CaYZn4 [Immm], (100) surface, 4.4 Å film by PET-OMat-S (machine-learned potential) -> specific surface energy 0.83 J/m2
bowieite (Rh2S3) by MACE-MPA-0 (machine-learned potential) -> mean atomic volume 16.3 A^3/atom; vs lab value: volume 15.54 Å³/atom (diffraction)
CeH2P2O6, Ta dopant on a Ce site in a sheet, 1-in-4 replacement by PBEsol+SOC -> electron work function 4.65 eV
TiTa2W5 [I4/mmm], Sc dopant on a Ti site, 1-in-4 replacement by BEEF-vdW -> energy of substitution 1.19 eV
CoNi5S8 [F-43m], Se dopant on a S site (next to 4 Ni), 12.5% Se substitution by PBEsol+DMFT -> largest local d moment surviving at long times in the paramagnet 0.273 Bohr magnetons, maximum instantaneous local moment of a d shell 1.557 Bohr magnetons
AgCu2PS4 [I-42m] by r2SCAN meta-GGA -> computed widest band gap in the vicinity of the Fermi level 1.630 eV, computed E_LUMO − E_HOMO 1.630 eV
CuInSn [P4_2/mmc], (1 0 1) slab, 3.6-Å-thick slab by r2SCAN meta-GGA -> specific surface energy 0.60 J/m2
HfNbMn2 [Fm-3m], (110) surface, 4.3 Å film by PBEsol+SOC -> computed bandgap 0.00 eV